First-principles data

formula, space group, system, functional, result, measured
orthorhombic LaScO3, Pnma, "neutral O vacancy, O-rich", r²SCAN, formation enthalpy 6.89 eV, -
AlGa2AsTe3, P222_1, -, r²SCAN, net magnetic moment μ 0.00 μB per atom, -
sulvanite NbCu3Te4, P-43m, -, r2SCAN+rVV10, net magnetic moment μ 0.00 μB per atom, -
InSbSe2, R-3m, -, r2SCAN+rVV10, modulus of rigidity 24 GPa; Young's modulus (Y) 61 GPa, -
scandium titanium nitride Sc2Ti2N3, C2/m, -, r²SCAN, ΔEf -1.83 eV per atom, -
TlHf3N2, P63/mmc, -, r²SCAN, mean surface energy of the equilibrium morphology 1.53 J/m^2; largest {hkl} Wulff area fraction 47 %; equilibrium crystal shape (ECS) flatness 1.007; elongation of the equilibrium crystal habit 1; ECS sphericity 0.94; nanoparticle formation energy (size 5 nm) -1.084 eV per atom, -
melilite-type ZnBa2Ge2O7, -, -, r2SCAN+rVV10, "m*_DOS,e 0.39 m₀; hole density-of-states effective mass 3.98 m₀; minimum CB to CB+1 separation ΔE_min around the CBM 1.98 eV; effective electron mass mn* in the direction of lowest mass 0.38 m₀; effective electron mass mn* in the direction of largest mass 0.44 m₀; absolute CBM offset between spin channels 0.00 eV", -
beta′-MoO3, -, -, r2SCAN+U, volume 13.4 A^3/atom, volume 13.34 Å³/atom (diffraction)
NaSCN, Pnma, -, r²SCAN, net magnetic moment μ 0.00 μB per atom, -
ordered Hf0.5Zr0.5Ru, Fm-3m, (211) surface, r²SCAN, surface formation energy 2.57 J/m^2, -
BaTe2F10, C2/c, -, G0W0 from r2SCAN (with r2SCAN's spin-orbit coupling added), "calculated minimum direct band gap (G0W0+SOC) 8.57 eV; calculated Eg,dir − Eg (G0W0+SOC) 0.12 eV", -
sodium strontium antimonide NaSrSb, Pnma, (100) surface, r²SCAN, surface formation energy 0.60 J/m^2, -